DFT results

We ran PBE on rock-salt magnesium oxide (+4.5% biaxial strain in (111), no Poisson relaxation) and found that its computed band-gap energy is 3.48 eV. When unstrained MgO (Fm-3m) is measured, the band gap is 7.8 eV.
We ran PBEsol on rhombohedral TiCrC (No. 160) and found that its density is 5.605 g/cm^3, its ⟨d_NN⟩ is 1.990 Å, its lattice parameter a is 2.953 Å, its lattice parameter c is 13.17 Å and its average distance from the Cr site to its 3 nearest neighbors is 1.934 Å.
We ran SevenNet-0 (machine-learned potential) on tetragonal TiVCu3In3 (No. 99) (remark: doubtful: it relaxed to a cell whose proportions differ from the given one's by over 8%) and found that its enthalpy of formation is 0.05 eV/atom.
We ran PBE+D3(BJ) on trigonal Zn2Cl3Br (No. 156) and found that its m_e* is 0.35 mₑ.
We ran PBEsol on beta-tin-type indium antimonide (No. 119) ((001)-plane biaxial strain: +0.8%) and found that its lattice strain perpendicular to the (001) planes is -0.270 %.
When orthorhombic CrMoN2 (No. 25) is calculated with SevenNet-0 (machine-learned potential), the VRH shear modulus G is 95.17 GPa, the isotropic Young's modulus in the Voigt–Reuss–Hill (VRH) scheme is 261.3 GPa, the Poisson's ratio (Voigt–Reuss–Hill average) is 0.373, the longitudinal wave velocity of the polycrystalline aggregate is 7.785 km/s, the v_t (polycrystal) is 3.507 km/s and the Debye temperature derived from elastic moduli is 557.2 K.
When rhombohedral GeSi6C7 (No. 160) (at 4.5 GPa) is calculated with rev-vdW-DF2, the volume change is -3.911 %.
We ran PET-OMAD-S (machine-learned potential) on orthorhombic In2BP2As (No. 44) and found that its Debye temperature derived from elastic moduli is 347.8 K.
When ScInN2 (P4/mmm) (+1.5% uniaxial strain along [001], other dimensions held) is calculated with PBEsol (remark: without LO-TO splitting), the highest optical phonon frequency at Γ is 479 cm⁻¹.
When 1T-iridium ditelluride ((11-20)-plane biaxial strain: -0.75%) is calculated with r2SCAN+D3(BJ), the lattice strain perpendicular to the (11-20) planes is 0.609 %.
We ran PBE on monoclinic K4P3I3 (No. 8) (with the lattice vectors of K4P3Br3) and found that its computed band-gap energy is 1.47 eV.
When orthorhombic Li8SiGeO8 (No. 38) is calculated with PBE+D3(BJ) (remark: doubtful), the m_h* (harmonic average over directions) is 2.894 mₑ.
We ran PBEsol on tetragonal germanium diselenide (No. 122) (+4.5% strain along the [001] axis, no transverse cell relaxation) and found that its computed smallest valence-to-conduction band gap at the same k-point is 1.343 eV. In the lab, unstrained GeSe2 (P21/c) shows a band gap of 2.5 eV (crystalline).
When rhombohedral CdZnTe2 (No. 160) ((0001)-plane biaxial strain: -1%) is calculated with LDA, the m_e* is 0.07 mₑ.
We ran PBEsol on orthorhombic iron platinum (No. 44) and found that its DOS within ~0.2 eV of E_F is 0.802 states/eV per atom, its spin polarisation near the Fermi level is -35.53 % and its maximum local spin moment is 2.973 Bohr magnetons. As measured, FePt (chemically ordered) has an ordered moment of 2.8 μB (for Fe, neutron diffraction).
When monoclinic HZO (No. 7) ((001)-plane biaxial strain: +1.6%) is calculated with SCAN, the computed band-gap energy is 4.27 eV.